DFT (r2SCAN) run on MgB12H9 [C2/m] finished: V/N = 9.2 Å³ per atom
r2SCAN+U+rVV10 run on VN₂O₇ [#2] finished: V/N = 13.4 Å³ per atom
DFT (r2SCAN) run on Ga₂FeMn [#166] finished: V/N = 13.7 Å³ per atom
r2SCAN+U run on MnYb₃AsF₅ [#186] finished: V/N = 16.3 Å³ per atom
r2SCAN+U+rVV10 run on β-vanadium(V) oxide finished: V/N = 11.1 Å³ per atom [lab value: V2O5 (Pmmn): volume 12.80 Å³/atom (292 K, diffraction)]
DFT (r2SCAN) run on Cr₇Ge [#200] finished: V/N = 13.2 Å³ per atom
DFT (r2SCAN) run on SnCo₄Fe₅ [#166] finished: V/N = 12.1 Å³ per atom
DFT (r2SCAN) run on HgZnF4 [P2/c] finished: V/N = 13.1 Å³ per atom
r2SCAN+rVV10 run on IrI₂Br₂ [#2] finished: V/N = 32.1 Å³ per atom
DFT (r2SCAN) run on SnCoMgCaS₄ [#11] finished: V/N = 22.6 Å³ per atom
DFT (r2SCAN) run on GaZnFeGe [#14] finished: V/N = 15.3 Å³ per atom
DFT (r2SCAN) run on VO(PO₄) (vanadium oxyphosphate) [#9] finished: V/N = 15.2 Å³ per atom [lab value: VO(PO4) (Pnma): volume 11.87 Å³/atom (diffraction)]
r2SCAN+rVV10 run on Au₂PbO₅ [#15] finished: V/N = 12.7 Å³ per atom
DFT (r2SCAN) run on CrAuAl2 [P-1] finished: V/N = 15.9 Å³ per atom
DFT (r2SCAN) run on Ba₂Sb₂O₇ [#74] finished: V/N = 14.8 Å³ per atom
DFT (r2SCAN) run on WBaF₈ [#135] finished: V/N = 13.1 Å³ per atom
DFT (r2SCAN) run on V3Fe5Zn2 [Pmma] finished: V/N = 12.8 Å³ per atom
DFT (r2SCAN) run on Zn₃Ag₂O₄ [#111] finished: V/N = 13.5 Å³ per atom
DFT (r2SCAN) run on orthorhombic Ba2SiO4 [Pnma] finished: V/N = 16.0 Å³ per atom [lab value: volume 15.84 Å³/atom (diffraction)]
r2SCAN+U run on SnMnO₄ [#109] finished: V/N = 10.7 Å³ per atom
DFT (r2SCAN) run on VTi₃Sr₄N₈ [#99] finished: V/N = 14.3 Å³ per atom
r2SCAN+U run on MoCuF₅ [#2] finished: V/N = 13.3 Å³ per atom
DFT (r2SCAN) run on Ba₅CAs₂ [#147] finished: V/N = 47.8 Å³ per atom
DFT (r2SCAN) run on Mg2BeO3 [C2/c] finished: V/N = 9.8 Å³ per atom